Computed values

According to optB86b-vdW, Ga2In2Se3Te (space group Cm, monoclinic) ((100) plane strained biaxially by +1%) has a theoretical lowest direct bandgap of 0.266 eV. According to GGA-PBEsol, TiRu2Ge (space group Fm-3m) has a bulk modulus B of 253 GPa. According to r2SCAN+rVV10+SOC, AlGa4ScAs6 (space group P3m1, trigonal) has a volume of 23.4 A^3/atom. At the HSE level, Cu2In2Te3S (space group C2) shows a theoretical E_gap of 1.02 eV. At the GGA-PBEsol level, TaTl2KSe4 (space group I-42m, tetragonal) shows an elastic constant C33 of 32.94 GPa, an elastic constant C44 of 1.93 GPa and a Poisson's ratio (Hill) of 0.382. At the SevenNet-0 (machine-learned potential) level, ZnNaRb2F6 (space group Fm-3m, cubic) shows a lowest zone-centre optic mode frequency (negative when imaginary) of 49.27 cm⁻¹. According to MS-PBEl, AlLi5O4 (space group P2/m, monoclinic) (remark: doubtful) has a directional harmonic mean hole mass ⟨1/mh*⟩⁻¹ of 1.945 mₑ. At the r²SCAN level, Ni2Ir2GeSi (space group P4mm, tetragonal) shows a lowest zone-centre optic mode frequency (negative when imaginary) of 72.82 cm⁻¹. According to HSE12s, Al3CuRu2 (space group Cmmm, orthorhombic) has a lowest zone-centre optic mode frequency (negative when imaginary) of 149.5 cm⁻¹. According to PET-MAD-S 1.6 (machine-learned potential), BaCaTe2 (space group R3m) has a volume of 37.8 A^3/atom. According to r²SCAN, IrLiK2Br6 (space group P-3m1, trigonal) (remark: without LO-TO splitting) has a highest phonon wavenumber at q = 0 (without LO–TO splitting) of 271 cm⁻¹. At the PET-MAD-S 1.6 (machine-learned potential) level, AlB2N3 (space group Cmc21) (at 4 GPa) shows a volume of 7.1 A^3/atom. According to DFT-LDA, AgInSe2 (space group R-3m) has a volume of 21.2 A^3/atom. Measurements on AgInSe2 (I-42d) find a volume of 27.00 Å³/atom (diffraction). At the HSE level, Al2Si2SO5 (space group Cm, monoclinic) shows an enthalpy of formation of -2.41 eV atom⁻¹. According to PET-MAD-S 1.6 (machine-learned potential), VAl (space group Pmma) has a volume of 14.1 A^3/atom. According to GGA-PBEsol, PbSr3S (space group Pm-3m, cubic) has a maximum phonon frequency at Γ (simulation cell) of 282.2 cm⁻¹.